Calculations on Be1 Cu5 Ge2 Hg2 Te10 (space group C2, monoclinic) with DFT (r2SCAN) yield a ρ of 6.46 g/cm^3, a ΔE vs. competing phases of 19 meV/atom, a cohesive energy per atom of 2.89 eV/atom and a DOS at the Fermi level of 0.26 per eV per atom.

With r2SCANh, we obtain for Ag1 O3 Ta1 (space group R-3c, rhombohedral) a mean atomic volume of 12 Å³ per atom. When Ag1 O3 Ta1 (R3c) is measured, the volume is 12.10 Å³/atom (diffraction).